Simulation summary

WFe2B3 (Cmcm) by r2SCAN => site magnetic moment (max.) 2.30 μB, μ_0M 0.00 T, spin polarization ratio at the Fermi energy (absolute value) 0.00 %, E(lowest non-FM order) − E(FM) -17.7 meV per magnetic atom
NiBa2O3 (Immm) by r²SCAN+U => site magnetic moment (max.) 1.55 μB, μ_0M 0.00 T, E(lowest non-FM order) − E(FM) -95 meV per magnetic atom
CoPbSiO4 (P21) by r²SCAN+U (remark: the magnetic order is undecided) => site magnetic moment (max.) 2.52 μB, μ_0M 0.00 T, E(lowest non-FM order) − E(FM) -1.8 meV per magnetic atom
VTiH3 (R3m) by r2SCAN => site magnetic moment (max.) 0.98 μB, μ_0M 0.00 T, spin polarization ratio at the Fermi energy (absolute value) 0.00 %, E(lowest non-FM order) − E(FM) -61 meV per magnetic atom
Cr2MgO4 (Fd-3m) by r2SCAN => site magnetic moment (max.) 2.41 μB, μ_0M 0.00 T, E(lowest non-FM order) − E(FM) -38 meV per magnetic atom; vs measured: ordered moment 2.2 μB (spinel, for Cr)
Pt3Ni3Co2Fe (Imm2) by r2SCAN => site magnetic moment (max.) 3.25 μB, μ_0M 1.06 T, spin polarization ratio at the Fermi energy (absolute value) 55 %, E(lowest non-FM order) − E(FM) 83 meV per magnetic atom
Cu3Ti3O8 (C2/m) by r²SCAN+U => site magnetic moment (max.) 0.66 μB, μ_0M 0.00 T, E(lowest non-FM order) − E(FM) -6 meV per magnetic atom
Cr2Al3Y3O12 (Ia-3d) by r2SCAN (remark: the magnetic order is undecided) => site magnetic moment (max.) 2.45 μB, μ_0M 0.31 T, E(lowest non-FM order) − E(FM) 0.0 meV per magnetic atom